How well do first-principles methods describe Be(H2PO2)2 (P41212)?

Volume
- calculated, r2SCAN+rVV10: 10.8 Å³/atom
- lab: 11.45 Å³/atom (293 K, diffraction)